{"compound": "Y₂C", "space_group": "R3̄m, no. 166", "method": "DFT (PBE)", "basal-plane ρλ [10⁻¹⁶ Ω m²]": 14.80, "c-axis resistivity–mean free path product [10⁻¹⁶ Ω m²]": 38.25}
{"compound": "NiAs-type IrSn", "system": "+1.6% biaxial strain in (0001), no Poisson relaxation", "method": "DFT (PBEsol)", "basal-plane ρλ [10⁻¹⁶ Ω m²]": 10.02, "c-axis resistivity–mean free path product [10⁻¹⁶ Ω m²]": 14.11, "strain energy [meV per atom]": 10.64, "average in-plane normal stress (+ tensile, − compressive) [GPa]": 5.281}
{"compound": "Pt", "space_group": "Fm-3m", "expt.": "volume 15.09 Å³/atom (diffraction)", "method": "WC", "mean atomic volume [Å³/atom]": 15.1}
{"compound": "InAl2N3", "space_group": "I-4m2", "method": "DFT (PBEsol)", "Hill shear modulus [GPa]": 87.91, "polycrystalline Young's modulus (Hill) [GPa]": 226.4, "elastic constant C11 [GPa]": 330.0, "elastic constant C12 [GPa]": 60.73, "elastic constant C13 [GPa]": 145.9}
{"compound": "beta-LiAl", "space_group": "Fd3̄m, no. 227", "system": "under uniaxial strain of +1.5% in the [111] direction", "expt.": "unstrained LiAl (Fd-3m): resistivity 21 μΩ cm (295 K); unstrained LiAl (NaTl type, Fd-3m): resistivity 10 μΩ cm (approximate value)", "method": "DFT (PBEsol)", "ρph(300 K) in the ab plane [uOhm cm]": 36.13, "300 K lattice-scattering resistivity along c [uOhm cm]": 29.58, "dimensionless electron–phonon coupling λel-ph": 0.284, "300 K electron mean free path [nm]": 12.59}
{"compound": "GaBP₂", "space_group": "P3m1, no. 156", "system": "(0001) in-plane biaxial strain of +1%", "method": "DFT (PBEsol)", "transverse sound velocity vt of the polycrystalline aggregate [km s⁻¹]": 4.602, "Debye temperature derived from elastic moduli [K]": 602.4}
{"compound": "rock-salt MgO", "expt.": "thermal conductivity 52 W/(m K) (300 K, handbook value)", "method": "DFT (PBEsol)", "mean phonon thermal conductivity κph at a temperature of 300 K [W m⁻¹ K⁻¹]": 54.87, "isotopically pure lattice thermal conductivity κ_pure at 300 K, averaged over x, y and z [W m⁻¹ K⁻¹]": 62.60}
{"compound": "TaVC2", "space_group": "P-6m2", "system": "on the lattice of TaNbC2", "method": "DFT (PBEsol)", "average Fermi velocity [10⁵ m/s]": 2.642, "spin polarization ratio near the Fermi energy [%]": 3.27, "largest single-site spin moment (m_max) [Bohr magnetons]": 0.535, "orientationally averaged unscreened plasma frequency [eV]": 4.125, "in-plane Drude plasma frequency [eV]": 4.558, "ωp ∥ c [eV]": 3.080}
{"compound": "wurtzite AlN", "space_group": "P6₃mc, no. 186", "method": "GLLB-SC", "electron effective mass m* [m_0]": 0.32}
{"compound": "SiTiN₂", "space_group": "R3̄m, no. 166", "method": "r2SCAN meta-GGA", "electronic density of states near the Fermi level (within about 0.2 eV) [states/eV per atom]": 0.155, "average Fermi velocity [10⁵ m/s]": 4.006}
{"compound": "AlBP2", "space_group": "R3m", "system": "-1% biaxial strain in the (11-20) plane", "method": "DFT (PBEsol)", "a [Å]": 3.482, "c-axis lattice parameter [Å]": 17.67, "D_calc [g/cm3]": 2.659, "mean NN distance [Å]": 2.061, "shortest bond length from B to its first coordination sphere [Å]": 1.953, "first-shell B bond distance (max.) [Å]": 2.110}
{"compound": "CsCl-type ZrRu", "method": "DFT (PBE)", "electronic density of states near the Fermi level (within about 0.2 eV) [states/eV per atom]": 0.304, "orientationally averaged unscreened plasma frequency [eV]": 4.662, "direction-averaged ρλ [10⁻¹⁶ Ω m²]": 17.25}
{"compound": "BV₂", "space_group": "P3̄m1, no. 164", "system": "fixed CV₂ cell", "method": "r2SCAN meta-GGA", "resistivity ρ at 300 K [uOhm cm]": 19.4}
{"compound": "magnesite (MgCO₃)", "space_group": "R3̄c, no. 167", "system": "P = 6 GPa", "expt.": "MgCO3 (R-3c) at ambient pressure: density 3.037 g/cm³ (298 K); MgCO3 (calcite structure, R-3c) at ambient pressure: a = 4.636, c = 15.017 Å (powder, 300 K, energy-dispersive XRD)", "method": "DFT (PBEsol)", "a [Å]": 4.597, "c-axis lattice parameter [Å]": 14.49, "D_calc [g/cm3]": 3.167, "mean NN distance [Å]": 1.442, "shortest bond length from C to its first coordination sphere [Å]": 1.288, "first-shell C bond distance (max.) [Å]": 1.288}
{"compound": "CuAu-ordered GaAlAs2", "space_group": "P-4m2", "method": "DFT (PBEsol)", "Hill shear modulus [GPa]": 41.21, "polycrystalline Young's modulus (Hill) [GPa]": 103.5, "polycrystalline Poisson's ratio ν (Hill average)": 0.256, "theoretical Vickers hardness (Hv, empirical model) [GPa]": 6.223, "longitudinal sound speed in the polycrystalline material [km s⁻¹]": 5.286}
{"compound": "NaNCO", "space_group": "R3m, no. 160", "expt.": "formation enthalpy -405 kJ/mol (298.15 K, critically evaluated thermochemical data)", "method": "DFT (PBE)", "formation enthalpy [eV/atom]": -0.95}
{"compound": "CsCl-type YIr", "method": "DFT (PBEsol)", "bulk elastic modulus [GPa]": 144}
{"compound": "LiAgSb2", "space_group": "P4/nmm", "method": "PET-OMAD-S (machine-learned potential)", "mean atomic volume [Å³/atom]": 21.2}
{"compound": "YC₂", "space_group": "P6/mmm, no. 191", "system": "fixed YB₂ cell", "method": "DFT (PBE)", "remark": "doubtful", "average Fermi velocity [10⁵ m/s]": 6.575}
{"compound": "rock-salt ScAs", "space_group": "Fm-3m", "system": "+1.2% biaxial strain in the (001) plane", "method": "MACE-MPA-0 (machine-learned potential)", "lowest q = 0 optical phonon frequency ν_opt (minus sign if imaginary) [cm-1]": 203.3}
{"compound": "C54-TiSi₂", "system": "under uniaxial strain of -1.5% in the [010] direction", "expt.": "unstrained TiSi2 (Fddd): band gap 0 eV (a metal, no gap)", "method": "DFT-LDA", "theoretical energy band gap [eV]": 0.00}
{"compound": "rock-salt BaS", "space_group": "Fm-3m", "expt.": "volume 32.58 Å³/atom (diffraction)", "method": "revTPSS", "mean atomic volume [Å³/atom]": 33.1}
{"compound": "LuNbO₄", "space_group": "I4₁/amd, no. 141", "method": "DFT (PBEsol)", "remark": "doubtful", "formation enthalpy [eV/atom]": -3.12}
{"compound": "antifluorite Na₂S", "method": "GW (G0W0 from PBE)", "theoretical energy band gap [eV]": 4.24}